DFT results

Formula	Space group	Case	Theory	Remark	Calculated band gap [eV]	experimental value
YNaSTe	R3m	-	HSE	-	1.98	-
Mo3ZrSe8	P-3m1	-	SOGGA	-	0.00	-
paratellurite (tellurium dioxide)	-	+2.4% [100] uniaxial strain, lateral dimensions fixed	HSE	-	4.11	unstrained TeO2 (P41212): optical gap 3.5 eV
Cd2Be2S3Se	R3m	-1.5% [1-100] uniaxial strain, lateral dimensions fixed	r²SCAN	-	2.04	-
BN	F-43m	-	sX-LDA	-	5.52	band gap 6.4 eV (cubic)
TiZn2Ge	P4/mmm	on the lattice of HfZn2Ge	HSE	-	0.00	-
Li2Ga2SeS3	C2	-	HSE	-	3.91	-
CdZn3S2Se2	R3m	in the MgZn3S2Se2 lattice	r²SCAN	-	1.38	-
Rb2PdF5	P4/mmm	-	SOGGA	-	0.00	-
RbMgAgTe2	I-4m2	+0.5% uniaxial strain along [001]	HSE	-	2.32	-
VMnFeSn	F-43m	in the TaMnFeSn lattice	optPBE-vdW	doubtful	0.00	-
Al4Ga2SbAs5	R3	-	HSE	-	1.41	-
Ga2AlP2N	I-4m2	-	HLE17	-	1.26	-
Hg4Ag3	I4/mmm	-	HISS	-	0.00	-
orthorhombic indium monosulfide	Pnnm	-	HSEsol	-	1.51	band gap 2.11 eV (orthorhombic, single crystal, 10 K, optical absorption)
Sr2PtSe	R-3m	-	evGW0@r²SCAN	-	2.05	-
Zn2GeSiN4	I-42m	-2% strain applied along the [001] axis	AM05	-	1.92	-
NaAgAl2S2Te2	C2	-	rMS-RPBEl	-	2.29	-
yttrium niobate	Cmmm	-	QSGW	-	4.98	YNbO4 (monoclinic fergusonite, C2/c): band gap 4.56 eV (powder, 300 K, diffuse reflectance)
ZrRuZn2	P4/mmm	-	PBEsol+DMFT	-	0.00	-
hexagonal cesium magnesium chloride	P6_3/mmc	-	HSE	-	6.69	band gap 8.5 eV
Al4N3As	Pmm2	in the Ga4N3As lattice	HSE	-	0.00	-
Li2SiSe3	Imm2	-	HSE	-	1.81	-
Ba2HgO2Cl2	C2/m	-	DSH	-	6.80	-